1. Sn4HfS7Se3 [P3m1]: SOGGA computed Eg 0.6 eV
2. IrBa2O4 [I4/mmm], (001)-plane biaxial strain: +2%: HISS+SOC computed Eg 0.0 eV; vs observed: IrBa2O4 (I4/mmm): band gap 0.11 eV (film, 295 K, optical absorption edge)
3. In2CaGeCl6 [R3]: r2SCAN0 computed Eg 5.3 eV
4. ZnAuAgSiS4 [I-4]: DFT-HSE06 computed Eg 2.0 eV